Simulation summary

1. CsAgSnCl6 (P312, #149), (11-20) facet, 10.2 Å film: DFT-LDA theoretical VBM–CBM gap 1.2 eV
2. Ba2IrZnO6 (Fm-3m, #225), S atom occupying an O lattice site, 16.7% S: GGA-PBEsol (remark: not the ground state) density of states within about 0.4 eV of the Fermi energy 0.360 states/eV per atom, electron spin polarization in an energy window around EF 25.09 %, net magnetic moment of the simulation cell (spin only) 2.906 Bohr magnetons, maximum site-projected spin moment 1.049 Bohr magnetons
3. SrZrPd2 (P4/mmm, #123), neutral Sr vacancy, 32-atom cell, from the pure elements: r2SCAN+D3(BJ) defect formation enthalpy ΔHf 1.2 eV
4. RbKNaCuF6 (F-43m, #216): PBEsol+DMFT (remark: doubtful: the result may have an error that comes from the set-up or the analysis) theoretical VBM–CBM gap 4.8 eV
5. Ca2MgPt4Ge3 (C222, #21): r2SCAN meta-GGA unit cell dimension a 5.791 Å, b-axis lattice constant 6.082 Å, c lattice constant 10.73 Å
6. Sc5RuAl4 (P4/mmm): DFT-LDA (remark: doubtful: it includes the strain energy of another functional's geometry) enthalpy of formation -0.5 eV per atom
7. InAlN2 (P3m1, #156), neutral N vacancy (next to 3 Al and 1 In), 36-atom cell: r2SCAN+D3(BJ) (remark: doubtful) net magnetic moment of the simulation cell (spin only) 0.475 Bohr magnetons, maximum site-projected spin moment 0.016 Bohr magnetons
8. Fr2RbScF6 (Fm-3m, #225), Ti atom occupying a Sc lattice site, 1 in 4: OFR2 theoretical largest Eg near the Fermi energy 5.749 eV, theoretical HOMO-LUMO gap 0.000 eV
9. Y2CrMnO6 (P2_1/c, #14), (010) facet, 5.6 Å film: HSE06 hybrid DFT (remark: not the ground state) maximum site-projected spin moment 3.346 Bohr magnetons
10. Th3Sb4 (I-43d, #220), neutral Th vacancy, 28-atom cell, Sb-rich: r2SCAN meta-GGA (remark: doubtful) defect formation enthalpy ΔHf 1.9 eV
11. WRh2Al (P4/mmm, #123): r2SCAN meta-GGA volume 14 Å³ per atom
12. YLF (LiYF4): WC (remark: doubtful) harmonic average of the effective mass of holes over crystal directions 7.227 m0
13. Sc4AuGa3 (P4/mmm): r2SCAN+SOC density of states within about 0.4 eV of the Fermi energy 0.602 states/eV per atom
14. BiSb3Te6 (Imm2, #44), (100) facet, 8.7 Å film: r2SCAN meta-GGA mean NN distance 2.856 Å, distance between the top and bottom atomic planes of the slab 8.231 Å, minimum nearest-neighbour distance 2.784 Å
15. ZnWO4 (P2/c, #13), Mo atom occupying a Zn lattice site, 1 in 4: GGA-PBEsol (remark: doubtful: the moment doesn't fit the electron count, so bands are partly filled on this k-mesh) net magnetic moment of the simulation cell (spin only) 2.463 Bohr magnetons, maximum site-projected spin moment 1.348 Bohr magnetons
16. Mg2Zn3S5 (Imm2, #44), (100) facet, 7.7 Å film: r2SCAN meta-GGA specific surface energy 0.6 J/m^2
17. Y3Sc4N7 (I4mm, #107), O atom occupying a N lattice site (site 7 of 7), 14.3% O: r2SCAN meta-GGA theoretical HOMO-LUMO gap 0.000 eV
18. PbHfO3 (P21/m), (010) surface, 10.3 Å film: r2SCAN meta-GGA theoretical direct band gap 3.209 eV; vs experiment: bulk PbHfO3 (perovskite, Pbam): band gap = 3.4 eV (optical measurement)
19. Cs2WBr6 (Fm-3m, #225), (110) facet, 11.2 Å film: HSE06 hybrid DFT (remark: doubtful) electron affinity 4.3 eV
20. TaPd2Zn (P4/mmm, #123), (110) facet, 6.0 Å film: HSE06 hybrid DFT density of states within about 0.2 eV of the Fermi energy 0.461 states/eV per atom
21. BaSr2LaRuZnO8 (Amm2, #38): HSE06 hybrid DFT enthalpy of formation -2.4 eV per atom
22. BaRhAg2In4 (R-3m): GGA-PBEsol volume 24 Å³ per atom
23. Y3PtAu2In3 (P-62m), (10-10) surface, 6.6 Å film: r2SCAN meta-GGA mean NN distance 2.856 Å, distance between the top and bottom atomic planes of the slab 5.006 Å, minimum nearest-neighbour distance 2.737 Å
24. Au2In (Cmc2_1, #36), (100) facet, 6.6 Å film: GGA-PBEsol (remark: doubtful: the cells may differ in a second way, such as a distortion that only some of them made, so their differences needn't come from the stated change) specific surface energy 1.0 J/m^2